PBEsol gives LiNbNCl [P-6m2, no. 187] (remark: doubtful) a density of states within about 0.4 eV of the Fermi level of 0.430 states/eV per atom. r²SCAN gives FeZnSb2 [P-3m1, no. 164] a density of states within about 0.4 eV of the Fermi level of 0.576 states/eV per atom, a spin polarisation near the Fermi level of -60.18 % and a largest spin moment on one atom of 1.714 μB. PBE gives NiAgCu2Al2 [P4mm, no. 99] (1/1 superlattice) a density of states within about 0.4 eV of the Fermi level of 0.321 states/eV per atom. PBE predicts that TaNbCN [P321, no. 150] (1/1 superlattice) has a density of states within about 0.4 eV of the Fermi level of 0.386 states/eV per atom. PBE gives tetragonal tungsten disilicide [I4/mmm, no. 139] a density of states within about 0.4 eV of the Fermi level of 0.132 states/eV per atom. LDA gives Cu6PdRhN2 [P4/mmm] (1 + 1 superlattice) (remark: doubtful) a density of states within about 0.4 eV of the Fermi level of 0.402 states/eV per atom. PBEsol gives Nb4CNO2 [R-3m, no. 166] (2/2 superlattice) a density of states within about 0.4 eV of the Fermi level of 0.437 states/eV per atom. r²SCAN gives MnFeNi2Ge2 [P-3m1, no. 164] (1/1 superlattice) a density of states within about 0.4 eV of the Fermi level of 0.552 states/eV per atom, a spin polarisation near the Fermi level of -40.22 % and a largest spin moment on one atom of 3.640 μB. rSCAN predicts that Ti2TaNbCu2Ru2 [Pmmm, no. 47] (1/1 superlattice) has a density of states within about 0.4 eV of the Fermi level of 0.682 states/eV per atom. r²SCAN gives ZrTiTa2W2 [Pmma, no. 51] (1/1 superlattice) a density of states within about 0.4 eV of the Fermi level of 0.697 states/eV per atom. PBE predicts that IrPd [Pmmm, no. 47] (3/3 superlattice) has a density of states within about 0.4 eV of the Fermi level of 1.196 states/eV per atom. r²SCAN gives In [P63/mmc] a density of states within about 0.4 eV of the Fermi level of 0.445 states/eV per atom. WC predicts that Sr2N (strontium subnitride) [R-3m, no. 166] has a density of states within about 0.4 eV of the Fermi level of 0.335 states/eV per atom. PBE gives PdPtTe2Se2 [P3m1, no. 156] (1/1 superlattice) a density of states within about 0.4 eV of the Fermi level of 0.387 states/eV per atom. LDA predicts that Sn2S2TeSe [P3m1, no. 156] (2/2 superlattice) has a density of states within about 0.4 eV of the Fermi level of 0.275 states/eV per atom. vdW-DF-cx gives fcc aluminum a density of states within about 0.4 eV of the Fermi level of 0.388 states/eV per atom, a Drude plasma energy (mean over directions) of 12.43 eV and a resistivity times mean free path, ρλ (mean over directions) of 5.034 10⁻¹⁶ Ω m². In experiments on it, the plasma energy is 14.9 eV and the product of resistivity and mean free path is 7.6 10⁻¹⁶ Ω m² (single crystal, by Fuchs' model, residual resistivity against thickness). vdW-DF-C09 gives NbW2 [Fmmm] a density of states within about 0.4 eV of the Fermi level of 0.476 states/eV per atom. PW91 gives ZrCrCN [P3m1, no. 156] a density of states within about 0.4 eV of the Fermi level of 0.702 states/eV per atom, a spin polarisation near the Fermi level of 48.94 % and a largest spin moment on one atom of 1.559 μB. PBEsol predicts that CoNiGeSi [Pm, no. 6] (1/1 superlattice) has a density of states within about 0.4 eV of the Fermi level of 0.427 states/eV per atom. r²SCAN gives Mg2CdAsP [Pmm2, no. 25] (1/1 superlattice) a density of states within about 0.4 eV of the Fermi level of 0.081 states/eV per atom. r²SCAN gives A15 Nb3Sb a density of states within about 0.4 eV of the Fermi level of 0.541 states/eV per atom. r²SCAN predicts that vacancy-ordered double perovskite cesium hexachlorotungstate(IV) (remark: doubtful) has a density of states within about 0.4 eV of the Fermi level of 0.811 states/eV per atom. rSCAN gives ordered NiGe0.5Si0.5 [Pmn21, no. 31] a density of states within about 0.4 eV of the Fermi level of 0.296 states/eV per atom. vdW-DF-cx predicts that Ta2CuAgS4 [P3m1, no. 156] (1/1 superlattice) has a density of states within about 0.4 eV of the Fermi level of 0.117 states/eV per atom.